DFT results

1. C₁₂H₁₁NO₃ (P-1): r2SCAN+rVV10 shifted to the HSE06 gap static refractive index n(0) 1.76, optical permittivity ε_opt 3.11, refractive index at 589 nm 1.81, long-wavelength birefringence 0.254, birefringence at 589 nm 0.282, V_d 24
2. Rb3Ca2PaSe6 (C2/m): r2SCAN+rVV10 shifted to the HSE06 gap static refractive index n(0) 2.16, optical permittivity ε_opt 4.68, refractive index at 589 nm 2.29, long-wavelength birefringence 0.065, birefringence at 589 nm 0.091, V_d 11
3. C15H12ClF2N3O3 (P-1): r2SCAN+rVV10 shifted to the HSE06 gap static refractive index n(0) 1.87, optical permittivity ε_opt 3.50, refractive index at 589 nm 2.00, long-wavelength birefringence 0.543, birefringence at 589 nm 0.691, direct absorption onset at α = 1 μm⁻¹ 2.45 eV
4. Cr2NbV3(PO4)6 (P1): r2SCAN+U shifted to the HSE06 gap static refractive index n(0) 1.81, optical permittivity ε_opt 3.27, refractive index at 589 nm 1.88, long-wavelength birefringence 0.080, birefringence at 589 nm 0.101, direct absorption onset at α = 1 μm⁻¹ 2.21 eV
5. RbSnP₂S₇ (C2): r2SCAN+rVV10 shifted to the HSE06 gap static refractive index n(0) 2.82, optical permittivity ε_opt 7.94, refractive index at 589 nm 2.78, long-wavelength birefringence 0.633, birefringence at 589 nm 0.374, direct absorption onset at α = 1 μm⁻¹ 0.71 eV
6. vysotskite (palladium monosulfide): r2SCAN shifted to the HSE06 gap static refractive index n(0) 3.89, optical permittivity ε_opt 15.1, refractive index at 589 nm 4.88, long-wavelength birefringence 0.231, birefringence at 589 nm 0.793, direct absorption onset at α = 1 μm⁻¹ 1.07 eV
7. monoclinic thallium thiogallate: r2SCAN+rVV10 shifted to the HSE06 gap static refractive index n(0) 2.54, optical permittivity ε_opt 6.47, refractive index at 589 nm 2.72, long-wavelength birefringence 0.090, birefringence at 589 nm 0.117, direct absorption onset at α = 1 μm⁻¹ 2.97 eV [observed: refractive index 2.55 (at 1100 nm, in the basal plane, 300 K, reflection and transmission), electronic permittivity 6.35 (in the basal plane, 300 K, Wemple-DiDomenico fit to the visible and near-infrared index)]
8. Na4H3Cl (R-3m): r2SCAN shifted to the HSE06 gap static refractive index n(0) 1.64, optical permittivity ε_opt 2.69, refractive index at 589 nm 1.68, long-wavelength birefringence 0.008, birefringence at 589 nm 0.012, V_d 22
9. Ruddlesden–Popper Cs₂SnI₂Cl₂: r2SCAN+rVV10 shifted to the HSE06 gap static refractive index n(0) 2.06, optical permittivity ε_opt 4.23, refractive index at 589 nm 2.47, long-wavelength birefringence 0.036, birefringence at 589 nm 0.374, direct absorption onset at α = 1 μm⁻¹ 2.02 eV
10. CsK(BH₄)₂ (R-3m): r2SCAN shifted to the HSE06 gap static refractive index n(0) 1.52, optical permittivity ε_opt 2.32, refractive index at 589 nm 1.54, long-wavelength birefringence 0.000, birefringence at 589 nm 0.000, V_d 50
11. C₁₃H₁₅N₃O₂ (P2₁/m): r2SCAN+rVV10 shifted to the HSE06 gap static refractive index n(0) 1.74, optical permittivity ε_opt 3.02, refractive index at 589 nm 1.78, long-wavelength birefringence 0.285, birefringence at 589 nm 0.322, direct absorption onset at α = 1 μm⁻¹ 4.20 eV
12. KPb2LaCl8 (Pmmm): r2SCAN+rVV10 shifted to the HSE06 gap static refractive index n(0) 1.94, optical permittivity ε_opt 3.76, refractive index at 589 nm 1.99, long-wavelength birefringence 0.014, birefringence at 589 nm 0.016, V_d 25
13. C15H13NO5S (P-1): r2SCAN+rVV10 shifted to the HSE06 gap static refractive index n(0) 1.88, optical permittivity ε_opt 3.52, refractive index at 589 nm 2.00, long-wavelength birefringence 0.395, birefringence at 589 nm 0.547, direct absorption onset at α = 1 μm⁻¹ 2.49 eV
14. Ca₂PuZrN₄ (P2/m): r2SCAN shifted to the HSE06 gap static refractive index n(0) 2.96, optical permittivity ε_opt 8.78, refractive index at 589 nm 2.78, long-wavelength birefringence 0.573, birefringence at 589 nm 0.067, direct absorption onset at α = 1 μm⁻¹ 1.54 eV
15. MgAuF₆ (R-3): r2SCAN shifted to the HSE06 gap static refractive index n(0) 1.75, optical permittivity ε_opt 3.05, refractive index at 589 nm 1.81, long-wavelength birefringence 0.056, birefringence at 589 nm 0.095, direct absorption onset at α = 1 μm⁻¹ 2.62 eV
16. Pb₂TeO₆ (P-31c): r2SCAN shifted to the HSE06 gap static refractive index n(0) 2.13, optical permittivity ε_opt 4.54, refractive index at 589 nm 2.25, long-wavelength birefringence 0.043, birefringence at 589 nm 0.003, direct absorption onset at α = 1 μm⁻¹ 2.66 eV